Simulation summary

When glaserite-type K₁.₅Na₀.₅CrO₄ is calculated with hybrid DFT (HSE06), the calculated energy band gap is 4.4 eV. When a sheet of SbOBr (on the lattice of VOBr) is calculated with hybrid DFT (HSE06), the calculated energy band gap is 1.7 eV. When NaCl-type NaI is calculated with GW (G0W0 from PBE), the calculated energy band gap is 5.6 eV. As measured, it has a band gap of 5.9 eV (rock salt, mostly low-temperature values). When LiF in Fm-3m is calculated with HSE06@PBE, the calculated energy band gap is 11.6 eV. Measurements on it find a band gap of 14.2 eV. We ran r2SCAN+rVV10 on Fe2SeTe in P4mm and found that its calculated energy band gap is 0.0 eV. We ran DFT-PBE on MnFePtNi in Pmmm, no. 47 (uniaxial strain ε = -1.5% along [100]) and found that its calculated energy band gap is 0.0 eV. We ran HSE06@PBE on AgHgAsS₃ in Cc, no. 9 (-4.5% equibiaxial strain in (001), other strain components zero) and found that its calculated energy band gap is 2.0 eV. Measurements on unstrained AgHgAsS3 (Cc) find an optical gap of 1.9 eV (at an unstated temperature). We ran PBE+D3(BJ) on W2S3Se in Pm and found that its calculated energy band gap is 0.9 eV.